Formation energy: calculated and measured

YGa2 (P6/mmm)
- calculated, DFT (r2SCAN): -0.773 eV/atom
- calculated, DFT (PBE): -0.666 eV/atom
- calculated, hybrid DFT (HSE06): -0.748 eV/atom
- experiment: -204.3 kJ/mol, or -0.7058 eV/atom (formation enthalpy, powder, high-temperature direct synthesis calorimetry)
- experiment: -204 kJ/mol, or -0.706 eV per atom (formation enthalpy, give or take 0.024, by direct synthesis calorimetry)

Zn2(BO3)(OH) (P21)
- calculated, DFT (PBEsol): -1.726 eV/atom
- calculated, DFT (r2SCAN): -1.838 eV/atom
- calculated, hybrid DFT (HSE06): -1.798 eV/atom
- experiment: -3030 kJ/mol for Zn4B2H2O8, or -1.963 eV/atom (formation enthalpy, powder, solution calorimetry in hydrochloric acid)

YbAl3 (Pm-3m)
- calculated, DFT (PBEsol): -0.382 eV/atom
- calculated, DFT (r2SCAN): -0.387 eV/atom
- calculated, PET-OMat-S (machine-learned potential): -0.4 eV/atom
- experiment: -130 kJ/mol, or -0.337 eV per atom (formation enthalpy, give or take 0.021, by direct calorimetry)
- experiment: -130 kJ/mol, or -0.3368 eV/atom (formation enthalpy, powder, direct calorimetry)

D019 MgCd3 (P63/mmc)
- calculated, DFT (PBE): -0.069 eV/atom
- calculated, r2SCAN+rVV10: -0.057 eV/atom
- calculated, DFT (PBEsol): -0.085 eV/atom
- experiment: -20.8 kJ/mol for Cd3Mg, or -0.0538 eV/atom (formation enthalpy, 298 K)

FeOCl-type ScOCl (Pmmn)
- calculated, hybrid DFT (HSE06): -3.16 eV/atom
- experiment: -957.3 kJ/mol, or -3.307 eV/atom (formation enthalpy, 298 K)

Ca2Ag7 (Cmcm)
- calculated, PET-OMat-S (machine-learned potential): -0.244 eV/atom
- calculated, DFT (r2SCAN): -0.22 eV/atom
- calculated, DFT (PBE): -0.244 eV/atom
- experiment: -169 kJ/mol, or -0.195 eV per atom (formation enthalpy, by solution calorimetry)
- experiment: -169.2 kJ/mol, or -0.1948 eV/atom (formation enthalpy, Yb2Ag7 type, orthorhombic, solution calorimetry)

Zn(NO3)2·2H2O (P21/c)
- calculated, r2SCAN+D4: -0.816 eV/atom
- calculated, r2SCAN+rVV10: -0.833 eV/atom
- experiment: -265.36 kcal/mol for Zn(NO3)2(H2O)2, or -0.76714 eV/atom (formation enthalpy, 298.15 K)
- experiment: -264.94 kcal/mol for Zn(NO3)2(H2O)2, or -0.76593 eV/atom (formation enthalpy, 298 K)

TmBr3 (R-3)
- calculated, DFT (PBE): -1.906 eV/atom
- experiment: -849 kJ/mol, or -2.2 eV/atom (formation enthalpy, 298.15 K)